## ThGd in Pm-3m
PBEsol+U results
remark: not the ground state
cell volume per atom: 31 Å3/atom

## GeBi<sub>2</sub>Te<sub>4</sub>, sheet, +3% equibiaxial in-plane strain
DFT (r2SCAN) results
CBM depth below vacuum: 4.6 eV

## In2Al2N3P in Pmm2, +2.25% biaxial strain in the (001) plane
WC results
density of electronic states g(E) within roughly 0.2 eV on either side of the Fermi level: 0.066 states/eV per atom

## TiAl<sub>2</sub> in Fm-3m, no. 225
DFT-PBEsol results
cell volume per atom: 20 Å3/atom
measured: TiAl2 (Cmmm): volume 16.09 Å³/atom (diffraction)

## In<sub>2</sub>GaAsSb<sub>2</sub> in P3m1, no. 156
PET-OMat-S (machine-learned potential) results
formation enthalpy: -0.2 eV/atom

## alpha-samarium metaborate
DFT-PBEsol results
average distance from the Sm site to its 10 nearest neighbors: 2.568 Å

## GaAl<sub>2</sub>As<sub>3</sub> in P3m1, no. 156, +1.5% biaxial (0001) strain at constant perpendicular cell length
DFT-PBEsol results
remark: without LO-TO splitting
ω<sub>max</sub>(Γ): 360 cm-1

## GaAl<sub>2</sub>N<sub>3</sub> in P3m1, no. 156, under uniaxial strain of +2% in the [0001] direction
DFT-PBEsol results
static ε<sub>r</sub>: 9